{"compound": "AuTaO3", "space_group": "R-3c", "method": "SevenNet-l3i5+D3(BJ) (machine-learned potential)", "heat of formation [eV per atom]": -1.71}
{"compound": "TiV2", "space_group": "I4/mmm", "method": "N12", "basal-plane resistivity scaling figure of merit (ρ_0λ) [10⁻¹⁶ Ω m²]": 4.314, "ρ_0λ along c [10⁻¹⁶ Ω m²]": 7.537}
{"compound": "chalcopyrite AgAlSe2", "space_group": "I-42d", "system": "-2% uniaxial strain along [100]", "method": "r2SCAN+D4", "calculated VBM–CBM gap [eV]": 1.83, "observed": "unstrained AgAlSe2 (I-42d): band gap 2.55 eV"}
{"compound": "CaPd2Zn2", "space_group": "Fmmm", "method": "SOGGA11", "calculated VBM–CBM gap [eV]": 0.00}
{"compound": "tetragonal Pd4Au4Ge", "space_group": "#139", "method": "GAM", "mean atomic volume [Å3/atom]": 17.2}
{"compound": "argutite (GeO2)", "system": "biaxial ε_∥ = -0.75%, (110) plane", "method": "WC", "calculated VBM–CBM gap [eV]": 1.90, "observed": "unstrained GeO2 (rutile, P42/mnm): band gap 4.68 eV"}
{"compound": "orthorhombic Ti4TaV3Mn2", "space_group": "#38", "system": "uniaxial ε_[100] = +3%, ε_⊥ = 0", "method": "GGA-PBEsol", "remark": "without LO-TO splitting", "maximum zone-center phonon frequency (no LO-TO splitting) [cm^-1]": 304}
{"compound": "cubic Tl2SiF6", "method": "GGA-PBEsol", "lowest zone-center optical phonon frequency (negative if imaginary) [cm^-1]": 43.77}
{"compound": "orthorhombic Zr2HfC3", "space_group": "#71", "method": "HSE", "electronic density of states near the Fermi level (within about 0.2 eV) [states/eV per atom]": 0.101}
{"compound": "Sr6AsN", "space_group": "C2/m", "system": "-3% uniaxial strain along [100]", "method": "HISS", "lowest zone-center optical phonon frequency (negative if imaginary) [cm^-1]": 52.79}
{"compound": "rhombohedral Ga2GeS", "space_group": "#166", "system": "lattice fixed to that of Sc2GeS", "method": "PET-OMat-S (machine-learned potential)", "lowest zone-center optical phonon frequency (negative if imaginary) [cm^-1]": 59.11}
{"compound": "orthorhombic BaSr3SnGe3", "space_group": "#25", "method": "GGA-PBEsol", "electronic density of states near the Fermi level (within about 0.2 eV) [states/eV per atom]": 0.372, "Voigt–Reuss–Hill shear modulus [GPa]": 24.21, "E_VRH [GPa]": 59.79, "isotropic Poisson ratio (VRH)": 0.235, "v_L (polycrystal) [km/s]": 3.729, "S-wave velocity of the polycrystalline material [km/s]": 2.196}
{"compound": "L12 TiCo3", "space_group": "Pm-3m", "system": "+2.4% biaxial strain in the (110) plane", "method": "MS-B86bl", "remark": "doubtful", "electronic density of states near the Fermi level (within about 0.2 eV) [states/eV per atom]": 0.748, "mean Fermi speed [10⁵ m/s]": 2.732, "spin polarization near the Fermi level [%]": -92.00, "largest atomic spin magnetic moment [μ_B]": 1.305, "total energy per atom referenced to zero strain [meV atom⁻¹]": 12.30, "average in-plane stress (tensile positive) [GPa]": 7.632}
{"compound": "hexagonal TiSi", "space_group": "#194", "method": "GGA-PBEsol", "heat of formation [eV per atom]": -0.60, "observed": "TiSi (Pnma): formation enthalpy -143 kJ/mol, or -0.741 eV/atom (mass spectrometry)"}
{"compound": "monoclinic Te2SeSO8", "space_group": "#8", "system": "biaxial ε_∥ = +3%, (010) plane", "method": "PET-OMat-S (machine-learned potential)", "mean atomic volume [Å3/atom]": 17.3}
{"compound": "trigonal TaNbSi2C4", "space_group": "#156", "system": "biaxial ε_∥ = -3%, (10-10) plane", "method": "GGA-PBEsol", "total energy per atom referenced to zero strain [meV atom⁻¹]": 30.49, "average in-plane stress (tensile positive) [GPa]": -13.86}
{"compound": "tetragonal TiGeO4", "space_group": "#119", "system": "biaxial ε_∥ = +2%, (001) plane", "method": "HSE", "calculated minimum vertical band gap [eV]": 4.225}
{"compound": "rhombohedral Pb3SnSe4", "space_group": "#166", "system": "biaxial ε_∥ = -1%, (0001) plane", "method": "GGA-PBEsol", "total energy per atom referenced to zero strain [meV atom⁻¹]": 1.309, "average in-plane stress (tensile positive) [GPa]": -0.757}
{"compound": "V2S", "space_group": "P4/nmm", "method": "PBEsol+DMFT", "long-time d-shell moment in the paramagnet (maximum over sites) [μ_B]": 0.209, "maximum equal-time d-shell moment [μ_B]": 1.862, "quasiparticle mass enhancement": 1.286}
{"compound": "rhombohedral In3Ga5P2As6", "space_group": "#160", "system": "ε_biax = +1.6% in the (0001) plane, all other strains zero", "method": "MACE-MPA-0+D3(BJ) (machine-learned potential)", "remark": "without LO-TO splitting", "maximum zone-center phonon frequency (no LO-TO splitting) [cm^-1]": 345}
{"compound": "tetragonal ordered BaSe0.5Te0.5", "space_group": "#123", "method": "AM05", "calculated VBM–CBM gap [eV]": 1.74}
{"compound": "Na2PtI6", "space_group": "R-3", "method": "HSE06+D3(BJ)", "incompressibility [GPa]": 19}
{"compound": "orthorhombic NbV3Ni8", "space_group": "#71", "system": "biaxial ε_∥ = +1%, (001) plane", "method": "HSE", "calculated VBM–CBM gap [eV]": 0.00}
{"compound": "AlGa4N3O3", "space_group": "Pmm2", "method": "MS0", "conduction-band effective mass [m_e]": 0.26}
{"compound": "trigonal Cs2LaAgI6", "space_group": "#164", "method": "r²SCAN", "heat of formation [eV per atom]": -1.65}
{"compound": "Sc2N", "space_group": "I41/amd", "method": "GGA-PBEsol", "remark": "without LO-TO splitting", "maximum zone-center phonon frequency (no LO-TO splitting) [cm^-1]": 481}
{"compound": "orthorhombic TaPd5", "space_group": "#65", "system": "ε_biax = +2.4% in the (010) plane, all other strains zero", "method": "r²SCAN", "lowest zone-center optical phonon frequency (negative if imaginary) [cm^-1]": 79.54}
{"compound": "rhombohedral ordered Mg0.8Zn0.2Se", "space_group": "#160", "system": "uniaxially strained by +3% along [1-100]", "method": "GGA-PBEsol", "calculated minimum vertical band gap [eV]": 1.749}
{"compound": "trigonal NaLiCdO2", "space_group": "#156", "system": "ε_biax = +3% in the (11-20) plane, all other strains zero", "method": "HSE", "calculated minimum vertical band gap [eV]": 2.295}
{"compound": "tetragonal Ag3Te2", "space_group": "#99", "method": "r²SCAN", "heat of formation [eV per atom]": -0.05}
{"compound": "rhombohedral ordered Cd0.5Zn0.5S", "space_group": "#160", "system": "+3% [0001]/[11-20] shear strain", "method": "GGA-PBEsol", "lowest zone-center optical phonon frequency (negative if imaginary) [cm^-1]": 33.86}
{"compound": "MgMo4AlC2", "space_group": "P-6m2", "method": "MACE-MPA-0 (machine-learned potential)", "mean atomic volume [Å3/atom]": 13.8}